Simulation summary

* PbSiS4 (P-4m2, tetragonal): LDA V/N 22.4 Å³ per atom
* Ni5AuZn6 (Pmmm, orthorhombic), -0.5% uniaxial strain along [100]: PET-OMat-S (machine-learned potential) V/N 12.7 Å³ per atom
* CsCl-type RuAl, +2.4% biaxial strain in the (001) plane, other dimensions held: PBEsol (remark: without LO-TO splitting) top zone-centre optical mode 295 cm-1
* Cu2O (Pn-3m): PBE Hill shear modulus 5.74 GPa, isotropic Young's modulus in the Voigt–Reuss–Hill (VRH) scheme 16.94 GPa, C11 119.8 GPa, C12 109.6 GPa, C44 6.23 GPa; vs experimental value: shear modulus = 10.35 GPa (cuprite), Young's modulus = 30.12 GPa (cuprite, 293 K), C11 = 121 GPa, C12 = 105 GPa, C44 = 10.9 GPa (4 K, ultrasonic pulse echo)
* CsW2N6 (Fd-3m, cubic): PET-MAD-S 1.6 (machine-learned potential) (remark: without LO-TO splitting) top zone-centre optical mode 804 cm-1
* ordered Ge0.5Si0.5C (P3m1, trigonal), P3m1 order with 38% unlike pairs: PBEsol density ρ 4.631 g/cm3, nearest-neighbor distance averaged over all atoms 1.912 Å, lattice parameter along the a axis 3.159 Å, c-axis length 20.70 Å
* ordered Hf0.5Ti0.5SiO4 (I-4m2, tetragonal): WC ΔEf -3.16 eV/atom
* ordered Mg0.8Zn0.2O (I4/m, tetragonal), -1% biaxial strain in the (001) plane: PBEsol electron effective mass 0.33 m0
* InGa3N3As (P3m1, trigonal): PET-OMat-S (machine-learned potential) C44 50.45 GPa, νH 0.289, calculated Vickers hardness (empirical relation) 7.958 GPa, isotropic aggregate VP 5.472 km/s, polycrystalline transverse sound velocity 2.981 km/s, ΘD (elastic) 397.6 K
* BiTaCl8 (P2, monoclinic): PBE+D3(BJ) V/N 29.3 Å³ per atom
* Y2PF3 (Cmmm), at 2 GPa: PET-MAD-S 1.6 (machine-learned potential) (remark: without LO-TO splitting) top zone-centre optical mode 530 cm-1
* NbPt3S6Se2 (P2/m, monoclinic), at 4 GPa: PBE+D3(BJ) lattice parameter along the a axis 4.926 Å, cell parameter along the b axis 3.532 Å, c-axis length 12.03 Å, density ρ 8.158 g/cm3, nearest-neighbor distance averaged over all atoms 2.418 Å, smallest first-neighbour distance of platinum 2.374 Å
* AlBNAs (P-6m2, hexagonal), +0.5% biaxial strain in the (0001) plane: PBE+D3 V/N 15.8 Å³ per atom
* ZnSiN2 (R3m, rhombohedral): PBEsol V/N 10.5 Å³ per atom
* Al3PAs2 (Imm2, orthorhombic), -1% uniaxial strain along [010]: PBEsol lowest optical phonon frequency at Γ (imaginary shown as negative) 91.10 cm-1, orientationally averaged electronic relative permittivity εr,∞ 9.109, n∞ (orientational average) 3.018
* PdPt3 (Pmmm): TPSS (remark: doubtful: it includes the strain energy of another functional's geometry) ΔEf -0.02 eV/atom